Simulation summary

At the r²SCAN level, Ga4Si3P4N12 (space group P-43n) shows a net magnetization of 0.00 μB/atom.
At the r²SCAN level, MgBe7O8 (space group P3m1) shows a ΔHf of -2.87 eV/atom.
According to optB88-vdW, Bi2GeTe4 (space group R-3m) has a ΔHf of -0.19 eV/atom. Measurements on it find a formation enthalpy of -149.8 kJ/mol (powder, 298 K, EMF of concentration cells).
According to r²SCAN, a (110) slab of La4ThPo5 (space group I4/m) has a γ_surf of 0.57 J/m².